Calculated properties

compound; space group; system; theory; result; experiment
V-Nb-W compound VNb₂W₃; P4/mmm; -; HSE06 hybrid DFT; lowest optical phonon at the zone centre (negative if imaginary) 57.30 cm⁻¹; -
orthorhombic antimony selenide; -; uniaxial [001] strain of +2%; r²SCAN+D3(BJ); lowest optical phonon at the zone centre (negative if imaginary) 18.21 cm⁻¹; -
orthorhombic lanthanum scandate; Pnma; biaxial ε_∥ = +1.6%, (001) plane; DFT (PBEsol); "lowest optical phonon at the zone centre (negative if imaginary) 89.19 cm⁻¹; mean electronic relative permittivity 5.060; long-wavelength refractive index (mean over directions) 2.249"; LaScO3 (Pnma): refractive index = 2.11 (film, ellipsometry at 400 nm)
In₅Ga₂As₃P₄; R3m; -; PET-MAD-S 1.6 (machine-learned potential); "lowest optical phonon at the zone centre (negative if imaginary) 28.63 cm⁻¹; mean lattice thermal conductivity at 300 K 18.14 W/(m K); lattice thermal conductivity across the c axis at 300 K 19.57 W/(m K); lattice thermal conductivity along the c axis at 300 K 15.28 W/(m K); mean lattice thermal conductivity at 300 K with a single isotope of each element 18.24 W/(m K)"; -